Simulation summary

When In2AsP (P4/mmm) is calculated with HSE, the mean atomic volume is 22 Å³/atom.
When beta-MoB2 (at 5 GPa) is calculated with HSE12s, the mean atomic volume is 9 Å³/atom. In the lab, MoB2 (P6/mmm) at ambient pressure shows a volume of 8.14 Å³/atom (diffraction).